Computed values

orthorhombic AlVO<sub>4</sub> (aluminum vanadate) (Cmcm, no. 63) by r²SCAN+rVV10 => total (electronic + ionic) dielectric constant 9
NaBiF4 (R-3m) by DFT (r2SCAN) => total (electronic + ionic) dielectric constant 20
monoclinic LiBr<sub>3</sub>·H<sub>2</sub>O (Cm, no. 8) by r²SCAN+rVV10 => total (electronic + ionic) dielectric constant 6
monoclinic GaSbO<sub>3</sub> (Pc, no. 7) by DFT (r2SCAN) => total (electronic + ionic) dielectric constant 19
CaAlSiO4(OH) (P212121) by DFT (r2SCAN) => total (electronic + ionic) dielectric constant 9
monoclinic NaAsS<sub>2</sub> (C2/c, no. 15) by r²SCAN+rVV10 => total (electronic + ionic) dielectric constant 64
orthorhombic Ni<sub>3</sub>Na<sub>2</sub>S<sub>4</sub> (Fmmm, no. 69) by DFT (r2SCAN) => total (electronic + ionic) dielectric constant 18
monoclinic AlSrSiN<sub>3</sub> (Cc, no. 9) by DFT (r2SCAN) => total (electronic + ionic) dielectric constant 12
chalcopyrite CuGaS2 (I-42d) by r²SCAN+rVV10 => total (electronic + ionic) dielectric constant 10 [experiment: static permittivity = 7.6]
orthorhombic GeOS (Cmc2<sub>1</sub>, no. 36) by r²SCAN+rVV10 => total (electronic + ionic) dielectric constant 7
monoclinic Zr<sub>2</sub>GaLu<sub>3</sub>F<sub>20</sub> (C2/c, no. 15) by DFT (r2SCAN) => total (electronic + ionic) dielectric constant 8
trigonal LiKSiF<sub>6</sub> (P312, no. 149) by r²SCAN+rVV10 => total (electronic + ionic) dielectric constant 4
monoclinic lanthanum tantalate by DFT (r2SCAN) => total (electronic + ionic) dielectric constant 61 [experiment: static permittivity = 21.2 (monoclinic P21/c, ceramic, 300 K, infrared reflectivity fit)]
defect chalcopyrite mercury thiogallate by r²SCAN+rVV10 => total (electronic + ionic) dielectric constant 11
orthorhombic Li<sub>2</sub>GeSe<sub>3</sub> (Cmc2<sub>1</sub>, no. 36) by DFT (r2SCAN) => total (electronic + ionic) dielectric constant 8
orthorhombic Ti<sub>2</sub>NdLiO<sub>6</sub> (Pbcm, no. 57) by DFT (r2SCAN) => total (electronic + ionic) dielectric constant 92 [experiment: Li0.5Nd0.5TiO3 (alloy): static permittivity = 82 (ceramic, microwave frequency)]
trigonal ZnLiNaS<sub>2</sub> (P3m1, no. 156) by DFT (r2SCAN) => total (electronic + ionic) dielectric constant 9
kolbeckite (ScPO<sub>4</sub>·2H<sub>2</sub>O) by DFT (r2SCAN) => total (electronic + ionic) dielectric constant 6
monoclinic PdBrF (P2/c, no. 13) by r²SCAN+rVV10 => total (electronic + ionic) dielectric constant 8
monoclinic TiLuNa<sub>3</sub>O<sub>5</sub> (C2, no. 5) by hybrid DFT (HSE06) => total (electronic + ionic) dielectric constant 20
CuAu-type copper indium sulfide by DFT (r2SCAN) => total (electronic + ionic) dielectric constant 12 [experiment: CuInS2 (I-42d): static permittivity = 10.2 (4.2 K, exciton series in photoluminescence)]
rhombohedral Al<sub>3</sub>KCs<sub>2</sub>F<sub>12</sub> (R-3m, no. 166) by DFT (r2SCAN) => total (electronic + ionic) dielectric constant 7
orthorhombic TaO<sub>5</sub>As (Pnma, no. 62) by DFT-PBEsol => total (electronic + ionic) dielectric constant 30
cubic RhBaNaH<sub>6</sub> (F-43m, no. 216) by DFT (r2SCAN) => total (electronic + ionic) dielectric constant 10
orthorhombic Ce<sub>2</sub>Ba<sub>3</sub>O<sub>7</sub> (Cmc2<sub>1</sub>, no. 36) by DFT (r2SCAN) => total (electronic + ionic) dielectric constant 26
β-strontium cyanamide by DFT (r2SCAN) => total (electronic + ionic) dielectric constant 7
orthorhombic RbOH (rubidium hydroxide) (Cmc2<sub>1</sub>, no. 36) by DFT (r2SCAN) => total (electronic + ionic) dielectric constant 9
LiSrBr3 (Cmcm) by r²SCAN+rVV10 => total (electronic + ionic) dielectric constant 13
monoclinic V<sub>2</sub>LiNaO<sub>6</sub> (C2/c, no. 15) by DFT (r2SCAN) => total (electronic + ionic) dielectric constant 9
monoclinic AlLi<sub>2</sub>TeI<sub>3</sub> (Cm, no. 8) by r²SCAN+rVV10 => total (electronic + ionic) dielectric constant 6
YAB (YAB) (R32, no. 155) by DFT (r2SCAN) => total (electronic + ionic) dielectric constant 10 [experiment: static permittivity = 11.7 (in the basal plane, 295 K, parallel-plate capacitor)]
Ba5O4(O2) (Cm) by DFT (r2SCAN) => total (electronic + ionic) dielectric constant 31